tetragonal ordered Cs<sub>0.5</sub>Rb<sub>0.5</sub>H [P4/mmm]; DFT-r2SCAN; C13: -1.40 GPa; C33: 45.98 GPa; C44: 4.92 GPa; Hill-averaged Poisson ratio: 0.217; polycrystalline longitudinal sound velocity: 2.805 km s⁻¹; S-wave velocity of the polycrystalline material: 1.687 km s⁻¹
trigonal Zn<sub>3</sub>BeS<sub>4</sub> [P3m1]; DFT-PBE; C13: 48.79 GPa; C33: 156.1 GPa; C44: 33.78 GPa
PbSnI4 [R-3m]; rev-vdW-DF2; C13: 8.94 GPa; C33: 19.50 GPa; C44: 6.62 GPa; Hill-averaged Poisson ratio: 0.285
hcp Co [P63/mmc]; DFT-r2SCAN; C13: 122.1 GPa; C33: 393.0 GPa; C44: 85.61 GPa; largest on-site spin moment: 1.817 μB; Hill-averaged Poisson ratio: 0.338; polycrystalline longitudinal sound velocity: 5.943 km s⁻¹; vs measured: C13 = 103 GPa (single crystal, 298 K), C33 = 358.1 GPa (hcp, single crystal, 298 K, adiabatic), C44 = 75.3 GPa, ordered moment = 1.71 μB (powder, for Co), Poisson's ratio = 0.31 (polycrystal, 295 K), longitudinal speed of sound = 5730 m/s (hcp, 293 K)
rhombohedral HgSnS<sub>2</sub> [R-3m]; DFT (LDA); C13: 62.16 GPa; C33: 105.5 GPa; C44: 12.56 GPa; Hill-averaged Poisson ratio: 0.416; polycrystalline longitudinal sound velocity: 3.584 km s⁻¹; S-wave velocity of the polycrystalline material: 1.359 km s⁻¹
rhombohedral CSi<sub>3</sub> [R3m]; DFT-PBE; C13: 96.98 GPa; C33: 296.2 GPa; C44: 57.20 GPa
tetragonal Al<sub>2</sub>RhNi [P4/mmm]; DFT-PBEsol; C13: 160.9 GPa; C33: 246.2 GPa; C44: 122.9 GPa; free-carrier plasma energy averaged over all directions: 5.298 eV; Drude plasma frequency for light polarized in the basal plane: 5.339 eV; unscreened plasma frequency along c: 5.215 eV
Ga2Al3As5 [R3m]; DFT (LDA); C13: 38.28 GPa; C33: 149.0 GPa; C44: 37.48 GPa; Hill-averaged Poisson ratio: 0.261; theoretical Vickers hardness (H<sub>v</sub>, empirical model): 6.433 GPa; polycrystalline longitudinal sound velocity: 5.460 km s⁻¹